Calculated properties

Compound; Space group; System; Theory; Remark; Computed smallest direct gap [eV]; measured
ordered Mg0.5Zn0.5O; Pmc2_1; +2% uniaxial strain parallel to [100]; PBE0@PBE; -; 4.559; Mg0.5Zn0.5O (alloy, P63mc): band gap = 4.5 eV (film)
O5 S1 Ti1; Pnma; +1% uniaxial strain parallel to [010]; BLYP; -; 2.203; -
KRbMn2F6; Fm-3m; +2.25% biaxial strain in the (001) plane; PBE; -; 2.618; -
ordered Mg0.25Cd0.25Zn0.5O; Pm; uniaxially strained by +2% along [001], zero transverse strain; HSE06@PBE; -; 2.349; -
O6 Ta2 Zn1; P4_2/mnm; -; PW91+U; -; 2.945; O6 Ta2 Zn1 (Pbcn): band gap = 4.36 eV
Al1 As1 B2 P2; P3m1; uniaxially strained by +2.4% along [0001], zero transverse strain; PBEsol; -; 1.461; -
ordered Mo0.75W0.25S2; Imm2; (010) biaxial strain, ε∥ = +1.5%, ε⊥ = 0; GFN1-xTB (tight binding); doubtful: it relaxed to a cell whose proportions differ from the given one's by over 8%; 1.079; -
Ba1 K1 Nb1 O6 Zr1; F-43m; (001) in-plane biaxial strain of +1.6%; HSE06@PBE; -; 4.121; -
ordered YTa0.5Nb0.5O4; C2; -; HSE06@PBE; -; 5.903; -
F2 Sn1; P4_12_12; -; PBEsol0; -; 5.606; -
ordered Ga0.5Al0.5As; P2/m; -; HSE06@PBE; -; 0.673; -
ordered PbHf0.5Ti0.5O3; R3m; -; GW (G₀W₀@PBE); -; 3.962; -
ordered CsGeCl1.5I1.5; P-4m2; at the lattice parameters of Cs2Sn2Cl3I3; HSE06@PBE; -; 1.511; -
Ga2AlPAs2; P3m1; +0.5% biaxial strain in the (0001) plane; GW (G₀W₀@PBE); -; 1.417; -
ordered CsAuBr2.5Cl0.5; Fmm2; -; PBE; -; 0.788; -
willemite-II Si3N4; I-43d; at 5 GPa; HSE06@PBE; -; 5.752; Si3N4 (c (cubic), Fd-3m) at ambient pressure: band gap = 4.8 eV